ZrNbO4 (P21/m) | PBE+U (remark: doubtful) | density of states within about 0.4 eV of the Fermi level: 0.543 states/eV per atom
rock-salt RbH (Fm-3m, cubic) | HSE06 | computed band gap: 3.59 eV; vs experimental value: optical gap 4.91 eV (at an unstated temperature, by optical transmission)
SiGe3S8 (C2, monoclinic) | PBEsol | hole mass (harmonic mean over directions): 0.722 m_e
Hg4CdSTe4 (Imm2, orthorhombic) | mBJ | computed smallest direct gap: 0.182 eV
SnPdNiAg (Amm2, orthorhombic) | vdW-DF-cx | density of states within about 0.2 eV of the Fermi level: 0.487 states/eV per atom
Na2CoRuO4 (C2/m) | HSE06 | largest spin moment on one atom: 2.669 μB
SnPbCsI5 (Fmmm, orthorhombic), ε = +1% along [010], all other strain components zero | revPBE+D3(BJ) | computed band gap: 1.61 eV
Zr2HfN3 (I4/mmm, tetragonal) | r²SCAN | density of states within about 0.2 eV of the Fermi level: 0.304 states/eV per atom
wurtzite MgSe, +3.6% shear deformation between [0001] and [11-20] | LDA | mean electron mass: 0.18 m_e
MnNaF4 (P21/c, monoclinic), +3% biaxial strain in (001), no Poisson relaxation | PBE | largest spin moment on one atom: 3.687 μB | energy relative to the unstrained cell: 4.959 meV/atom | mean in-plane stress, positive in tension: 2.386 GPa; vs experimental value: unstrained MnNaF4 (P21/c): ordered moment 3.5 μB (for Mn, 4 K, neutron powder diffraction)
CHfSiO6 (P1, triclinic) | PBEsol | mean electron mass: 1.86 m_e
Ge3Si3N8 (Pm, monoclinic) | PBEsol | mean electron mass: 0.37 m_e
NiS (Fm-3m, cubic), (001)-plane biaxial strain: +1% | CHGNet 0.3.0 (machine-learned potential) | energy relative to the unstrained cell: 4.780 meV/atom | mean in-plane stress, positive in tension: 4.260 GPa
SiNbCN (R3m, rhombohedral) | PBEsol | density of states within about 0.2 eV of the Fermi level: 0.153 states/eV per atom | mean Fermi velocity: 4.745 10⁵ m/s
Al2Li3 (R-3m, rhombohedral), (0001)-plane biaxial strain: +2% | PET-MAD-S 1.6 (machine-learned potential) | volume: 17.0 Å³/atom
calcite-type FeCO3, uniaxially strained by +1.5% along [1-100] | PBEsol | density of states within about 0.2 eV of the Fermi level: 0.926 states/eV per atom | spin polarisation near the Fermi level: -100 % | largest spin moment on one atom: 3.387 μB | energy relative to the unstrained cell: 0.757 meV/atom | uniaxial stress, positive in tension: 1.911 GPa; vs experimental value: unstrained FeCO3 (calcite type, R-3c): ordered moment 5 μB (for Fe, neutron diffraction)